DFT results

rutile tin(IV) oxide by GW (G₀W₀@PBE) => computed smallest direct gap 2.467 eV; vs expt.: band gap = 3.8 eV (rutile, powder, UV-vis-NIR diffuse reflectance)
tetragonal Zn2SSe (space group P-4m2) by HSE06@PBE => computed smallest direct gap 2.741 eV
orthorhombic barium bismuth niobium oxide (Ba2BiNbO6) (space group Pmm2) by rVV10 => computed smallest direct gap 2.261 eV; vs expt.: Ba2BiNbO6 (double perovskite, R-3): smallest direct gap = 3.24 eV (film, UV-vis transmission and reflection)
monoclinic indium gallium yttrium nitride (In2GaYN4) (space group Pm), uniaxial strain ε = -2% along [001] by PBEsol => computed smallest direct gap 0.804 eV
monoclinic GeSi3 (space group P2/m), uniaxially strained by +1% along [100], zero transverse strain by HSE06@PBE => computed smallest direct gap 1.014 eV
cubic aluminum indium nitride (Al3InN4) (space group Pm-3m), at p = 3 GPa by HSE06@PBE => computed smallest direct gap 4.845 eV
tetragonal YSiGeNbO8 (space group I-4m2) by r²SCAN => computed smallest direct gap 3.450 eV
tetragonal lead metastannate (PbSnO3) (space group P4mm) by LDA+U => computed smallest direct gap 2.034 eV; vs expt.: PbSnO3 (Fd-3m): band gap = 2.8 eV (powder, UV-vis diffuse reflectance)
monoclinic Ba2PbGeF12 (space group C2/m), uniaxially strained by -4.5% along [010], zero transverse strain by HSE06@PBE => computed smallest direct gap 5.575 eV
macedonite (lead(II) titanate), (001)-plane biaxial strain: +1.6% by mBJ => computed smallest direct gap 2.461 eV
rhombohedral Cs2Pb2Br3Cl3 (space group R-3m) by PBEsol+D3(BJ) => computed smallest direct gap 1.433 eV; vs expt.: CsPbBr1.5Cl1.5 (alloy, Pnma): band gap = 2.72 eV
hexagonal boron monophosphide (BP) (space group P63/mmc) by GFN1-xTB (tight binding) => computed smallest direct gap 0.363 eV; vs expt.: BP (F-43m): smallest direct gap = 4.25 eV (film, photo- and electroreflectance)